{"compound": "Mg₂CdZnTe₃Se", "space_group": "#25", "method": "PBEsol", "volume [Å³ per atom]": 30.3}
{"compound": "InScCu₂O₂Te₂", "space_group": "#99", "system": "under 5 GPa pressure", "method": "PET-OMat-S (machine-learned potential)", "volume [Å³ per atom]": 17.0}
{"compound": "AgCuAl₆ intermetallic", "space_group": "#225", "method": "LDA", "volume [Å³ per atom]": 15.2}
{"compound": "NbTa intermetallic", "space_group": "#65", "method": "r2SCAN", "volume [Å³ per atom]": 18.0}
{"compound": "Ta₃NbVN₅ (tantalum niobium vanadium nitride)", "space_group": "#156", "method": "HSE06", "volume [Å³ per atom]": 10.2}
{"compound": "rock salt zinc oxide", "system": "uniaxially strained by +1% along [001]", "method": "LDA", "volume [Å³ per atom]": 9.4, "experimental value": "unstrained ZnO (P63mc): volume = 11.90 Å³/atom (298 K, diffraction)"}
{"compound": "WTa₂VC₃ (tungsten tantalum vanadium carbide)", "space_group": "#160", "method": "HSE06", "volume [Å³ per atom]": 11.2}
{"compound": "Pd₂In₃ intermetallic", "space_group": "#164", "system": "uniaxially strained by -2.4% along [0001]", "method": "optB88-vdW", "volume [Å³ per atom]": 20.5}
{"compound": "La₃ZnN (lanthanum zinc nitride)", "space_group": "#123", "method": "HSE03", "volume [Å³ per atom]": 24.8}
{"compound": "Sr₂MnO₃ (strontium manganese oxide)", "space_group": "#71", "system": "uniaxially strained by -0.5% along [010]", "method": "r2SCAN", "volume [Å³ per atom]": 14.7}
{"compound": "r-BS", "space_group": "R-3m", "method": "rev-vdW-DF2", "volume [Å³ per atom]": 13.6}
{"compound": "Nb₂AgCl₁₂ (niobium silver chloride)", "space_group": "#2", "method": "HSE06+D3(BJ)", "volume [Å³ per atom]": 24.9}
{"compound": "RuPtO₄ (ruthenium platinum oxide)", "space_group": "#65", "method": "HSE06", "volume [Å³ per atom]": 10.5}
{"compound": "In₄Al₂AsSb₅", "space_group": "#156", "system": "-1% (0001) biaxial strain", "method": "r2SCAN+D3(BJ)", "volume [Å³ per atom]": 31.1}
{"compound": "KNaTeBr₄Cl₂", "space_group": "#5", "method": "r2SCAN", "volume [Å³ per atom]": 34.8}
{"compound": "Ba3SrAg4Se6", "space_group": "Cm", "system": "-0.5% biaxial strain in the (100) plane", "method": "r2SCAN", "volume [Å³ per atom]": 27.8}
{"compound": "NaZn2GaO4", "space_group": "I-42m", "method": "MACE-MPA-0 (machine-learned potential)", "volume [Å³ per atom]": 12.9}
{"compound": "Co₂PtNi intermetallic", "space_group": "#139", "system": "-1% (100) biaxial strain", "method": "r2SCAN", "volume [Å³ per atom]": 12.0}
{"compound": "ZnLa2N2", "space_group": "I4/mmm", "method": "PET-OMAD-S (machine-learned potential)", "volume [Å³ per atom]": 17.7}
{"compound": "Ruddlesden-Popper Ba₂ZrO₄", "method": "rigid-ion Morse (force field)", "volume [Å³ per atom]": 17.0, "experimental value": "volume = 17.16 Å³/atom (diffraction)"}
{"compound": "CuAgCdSiS₂Te₂", "space_group": "#5", "method": "HISS+SOC", "volume [Å³ per atom]": 24.9}
{"compound": "Cr₂InB₂ (chromium indium boride)", "space_group": "#65", "system": "uniaxially strained by +4.5% along [010]", "method": "HSE06", "volume [Å³ per atom]": 10.8}
{"compound": "AgAl5", "space_group": "Pmmm", "method": "r2SCAN", "volume [Å³ per atom]": 16.2}
{"compound": "ZnCd₂HgS₄ (zinc cadmium mercury sulfide)", "space_group": "#111", "method": "Stillinger-Weber (force field)", "volume [Å³ per atom]": 23.6}